Calculated properties

We ran GGA-PBE on 15R-ZnS (space group R3m) (-2% biaxial strain in the (0001) plane) and found that its hole conductivity effective mass (directional harmonic mean) is 0.426 m_0, its strain energy per atom is 8.030 meV atom⁻¹ and its direction-averaged in-plane stress σ_ip (positive for tension) is -3.093 GPa. In experiments on unstrained ZnS (phase not stated), the hole mass is 0.59 m_e. When ScAsSe2Te (space group R3m, rhombohedral) is calculated with PBE+D3(BJ), the lowest optical-branch frequency at the BZ center (negative for an imaginary mode) is 56.68 cm-1. We ran GGA-PBEsol on ordered Hf0.5Ti0.5VO4 (space group Cmm2, orthorhombic) and found that its density is 6.010 g/cm3, its mean nearest-neighbour distance is 1.904 Å, its lattice constant a is 6.485 Å, its cell parameter along the b axis is 6.545 Å, its lattice constant c is 5.940 Å and its mean bond length between the V site and its 6 nearest neighbours is 1.924 Å. When ordered Zn0.25Cd0.75S (space group Cm, monoclinic) (+2% uniaxial strain along [001]) is calculated with GGA-PBEsol, the average volume per atom is 23.3 Å3/atom. When Ge2SiC (space group Pmm2, orthorhombic) is calculated with PW91, the electronic density of states near the Fermi level (within about 0.4 eV) is 0.140 states/eV per atom. We ran GGA-PBE on Tm2Pr3Ni2Cd4 (space group Pbam) and found that its formation energy is -0.36 eV atom⁻¹. We ran GGA-PBEsol on a two-dimensional structure of stannous selenide (SnSe) and found that its EA is 3.48 eV. When a two-dimensional structure of SnBiInTe4 is calculated with TPSS, the hole conductivity effective mass (directional harmonic mean) is 0.251 m_0. When BaHfSb2 (space group I4/mmm, tetragonal) is calculated with GGA-PBE, the formation energy is -0.62 eV atom⁻¹. When Y2SiWO8 (space group I-4, tetragonal) (+1.5% uniaxial strain along [001], other dimensions held) is calculated with GGA-PBEsol, the strain energy per atom is 1.678 meV atom⁻¹ and the uniaxial stress σ (positive in tension) is 3.471 GPa. We ran GGA-PBE on Co4Al3Si (space group R3, rhombohedral) and found that its average volume per atom is 11.9 Å3/atom. When a two-dimensional structure of moly disulfide (MoS2) (+3% uniaxial strain along a shortest lattice vector, other dimensions held) is calculated with PW91, the IP is 5.90 eV. When ordered In0.5Ga0.5Se0.5Te0.5 (space group Ima2, orthorhombic) is calculated with PET-OMat-S (machine-learned potential), the lowest optical-branch frequency at the BZ center (negative for an imaginary mode) is -47.60 cm-1. We ran GFN1-xTB (tight binding) on ordered Sn0.2Si0.8C (space group P3m1, trigonal) and found that its hole conductivity effective mass (directional harmonic mean) is 1.133 m_0, its VRH shear modulus G is 121.8 GPa, its Hill-averaged Young's modulus is 303.6 GPa, its elastic tensor component C11 is 399.1 GPa and its elastic tensor component C12 is 123.8 GPa. When CsCl-type ruthenium monoaluminide (+1.5% biaxial strain in the (111) plane) is calculated with TPSS, the electronic density of states near the Fermi level (within about 0.2 eV) is 0.804 states/eV per atom and the avg. Fermi velocity v_F is 5.463 10⁵ m/s. When Nb2PbS (space group Imm2) is calculated with GGA-PBEsol, the density is 9.314 g/cm3, the mean nearest-neighbour distance is 2.579 Å, the lattice constant a is 3.100 Å, the cell parameter along the b axis is 3.308 Å, the lattice constant c is 14.78 Å and the mean bond length between the Pb site and its 6 nearest neighbours is 3.061 Å. We ran LDA on ordered Ge0.625Si0.375 (space group R3m, rhombohedral) and found that its average volume per atom is 21.2 Å3/atom. We ran GGA-PBE on Lu2NiGa8 (space group P4/mmm, tetragonal) and found that its average volume per atom is 17.8 Å3/atom. When ordered Ba0.2Sr0.8VO3 (space group P4/mmm, tetragonal) is calculated with PBE+U, the formation energy is -2.88 eV atom⁻¹. We ran r²SCAN on Mg3FeSi2O8 (space group Pmc21, orthorhombic) and found that its conduction-band effective mass is 2.87 m_0. When Pb2SbCl (space group P3m1, trigonal) is calculated with PET-MAD-S 1.6 (machine-learned potential) (remark: without LO-TO splitting), the ω_max(Γ) is 140 cm-1. We ran PBE+rVV10L on Co3PdGeSi3 (space group R3, rhombohedral) (-3.6% uniaxial strain along [0001]) and found that its electronic density of states near the Fermi level (within about 0.2 eV) is 0.428 states/eV per atom. When ordered Pb3Cd0.5Zn0.5Se4 (space group P2/m, monoclinic) is calculated with PET-OMAD-S (machine-learned potential), the average volume per atom is 26.2 Å3/atom. We ran GGA-PBEsol on Fe3CoNi8 (space group Pmmm) and found that its average volume per atom is 10.6 Å3/atom. We ran LDA on tetragonal tungstia (space group P4/nmm, tetragonal) and found that its average volume per atom is 13.6 Å3/atom. As measured, WO3 (P4/nmm) has a volume of 13.83 Å³/atom (diffraction). We ran GGA-PBE on NbTi2Si6 (space group C222, orthorhombic) (-1.5% uniaxial strain along [010]) and found that its lattice constant a is 4.775 Å, its cell parameter along the b axis is 8.100 Å, its lattice constant c is 6.608 Å, its density is 4.641 g/cm3, its mean nearest-neighbour distance is 2.570 Å and its minimum first-shell distance around Si is 2.541 Å. When manganous sulfide (MnS) (space group I-4m2, tetragonal) (+1% biaxial strain in the (001) plane) is calculated with GGA-PBEsol, the maximum site-projected spin moment is 3.771 μB, the strain energy per atom is 0.608 meV atom⁻¹ and the direction-averaged in-plane stress σ_ip (positive for tension) is 0.600 GPa. As measured, unstrained MnS (α, Fm-3m) has an ordered moment of 5 μB (for Mn, 4.2 K). We ran rev-vdW-DF2 on ordered GeS0.25Se0.75 (space group Pm, monoclinic) (-0.8% biaxial strain in the (001) plane) and found that its strain energy per atom is 1.063 meV atom⁻¹ and its direction-averaged in-plane stress σ_ip (positive for tension) is -0.844 GPa. When HfTiO4 (space group C2/m) (+1.5% uniaxial strain along [010]) is calculated with PET-OMAD-S (machine-learned potential), the strain energy per atom is 2.131 meV atom⁻¹ and the uniaxial stress σ (positive in tension) is 3.576 GPa. When elemental antimony (Sb) (space group Pm-3m, cubic) (at 0.5 GPa) is calculated with PET-OMat-S (machine-learned potential), the average volume per atom is 29.3 Å3/atom. Experiment gives Sb (Pm-3m) at ambient pressure a volume of 31.55 Å³/atom (diffraction). We ran r²SCAN on Zr2InC MAX phase (+1.5% biaxial strain in the (0001) plane) and found that its average volume per atom is 18.8 Å3/atom. We ran PBEsol+D3 on valentinite (antimony sesquioxide) (+1% biaxial strain in the (010) plane) and found that its calculated minimum direct band gap is 2.067 eV. When unstrained Sb2O3 (orthorhombic, Pccn) is measured, the optical gap is 3.3 eV.